First-principles data

DFT-PBE run on ZrCoLa2O6 [#123] finished: calculated band gap = 0.00 eV
DFT-PBE run on AlInYN3 [#156] finished: ΔHf = -0.70 eV/atom
DFT-r2SCAN run on silicon [#194] finished: V/N = 13.8 A^3/atom [measured: Si (Fd-3m): volume = 20.02 Å³/atom (298 K, diffraction)]
DFT (LDA) run on InScY2N4 [#8] finished: CBM effective mass = 0.37 m_e
DFT-PBE run on SnSi4C5 [#160] finished: hole effective mass (harmonic mean over directions) = 0.620 m_e
PET-MAD-S 1.6 (machine-learned potential) run on Zn2Au [#139], uniaxially strained by +2.25% along [110] finished: V/N = 15.4 A^3/atom
PET-MAD-S 1.6+D3(BJ) (machine-learned potential) run on VInN2Cl2 [#8] finished: V/N = 19.0 A^3/atom
DFT-PBEsol run on tetragonal spinel zinc manganite, uniaxially strained by +1.2% along [001] (remark: not the ground state) finished: total magnetic moment per atom = 1.14 μB/atom
rev-vdW-DF2 run on AlV4C3 [#194], same cell size and shape as Nb4AlC3 finished: DOS within ~0.4 eV of EF = 0.783 states/eV per atom
rVV10 run on Co3Pd2Ni2 [R3m], +1.6% biaxial strain in the (0001) plane finished: DOS within ~0.2 eV of EF = 1.369 states/eV per atom, spin polarization P close to the Fermi level = -74.34 %, maximum site-projected spin moment = 1.809 μ_B
PET-OMat-S (machine-learned potential) run on CSi7 [P3m1] finished: V/N = 17.8 A^3/atom
SCAN run on Pt2NBr [#115] (remark: doubtful: it includes the strain energy of another functional's geometry) finished: ΔHf = 0.42 eV/atom
DFT-r2SCAN run on In2PSb [P3m1] (remark: without LO-TO splitting) finished: highest Γ-point phonon frequency = 296 cm^-1
r2SCAN+D3(BJ) run on bcc silver finished: V/N = 17.0 A^3/atom [measured: Ag (Fm-3m): volume = 17.05 Å³/atom (293 K, diffraction)]
PBEsol+D3(BJ) run on barium disulfide [#65] finished: calculated band gap = 0.81 eV [measured: BaS2 (C2/c): band gap = 2.7 eV (film, 295 K, optical transmission)]
SevenNet-l3i5 (machine-learned potential) run on yttrium tantalate [#115] (remark: without LO-TO splitting) finished: highest Γ-point phonon frequency = 653 cm^-1 [measured: YTaO4 (C2/c): highest zone-centre phonon = 825 cm⁻¹ (powder, Raman at room temperature)]